Simulation summary

According to SevenNet-l3i5+D3(BJ) (machine-learned potential), RbBa$_2$TaO$_5$ (space group Immm, No. 71) (-0.8% (010) biaxial strain) has a cell volume per atom of 17.9 Å^3/atom. At the DFT (LDA) level, PS (space group C2/c, No. 15) (under an applied pressure of 2 GPa) shows a cell volume per atom of 18.9 Å^3/atom. Experiment gives PS (C2/c) at ambient pressure a volume of 23.57 Å³/atom (diffraction). According to DFT (LDA), NbV$_2$SiC$_4$ (space group P3m1, No. 156) has a cell volume per atom of 11.5 Å^3/atom. At the r2SCAN+D3(BJ) level, InGa$_3$Te$_3$S (space group P3m1, No. 156) (under an applied pressure of 0.5 GPa) shows a cell volume per atom of 28.9 Å^3/atom.